Simulation summary

Fe-Pb compound Fe5Pb (P-3m1, #164) / r²SCAN (remark: without LO-TO splitting) / highest Γ-point phonon frequency: 271 cm⁻¹
Ta-Al-Sn compound Ta6AlSn (Pm-3, #200) / BEEF-vdW / ΔH_f: -0.05 eV/atom
V3Cr2W7 (Immm), +3.6% biaxial strain in the (100) plane, other dimensions held / HSE06 / mean density of states in a window of roughly ±0.4 eV centred on E_F: 0.447 states/eV per atom / strain energy: 70.01 meV/atom / average in-plane normal stress (+ tensile, − compressive): 19.98 GPa
Ga4HgP4S (R3m, #160) / GAM / orientationally averaged effective hole mass (harmonic average): 0.260 m₀
Li-Au-Cu compound Li2AuCu3 (P4/mmm, #123) / optPBE-vdW (remark: doubtful: the cell is unstable against strain in DFT) / single-crystal elastic constant C11: 39.60 GPa / single-crystal elastic constant C12: 74.11 GPa / single-crystal elastic constant C13: 67.53 GPa / single-crystal elastic constant C33: 100.1 GPa / single-crystal elastic constant C44: 32.42 GPa
Ga2PSb (R3m), +2.4% biaxial strain in the (0001) plane / r²SCAN / lowest optical-branch frequency at the BZ center (negative for an imaginary mode): 42.63 cm⁻¹
Ru-Al compound RuAl (P2/m, #10) / N12 / volume: 13.7 Å³ per atom [lab value: RuAl (Pm-3m): volume = 13.39 Å³/atom (diffraction)]
hafnium nitride Hf3N (P6_322, #182) / HSE06 / mean density of states in a window of roughly ±0.4 eV centred on E_F: 0.277 states/eV per atom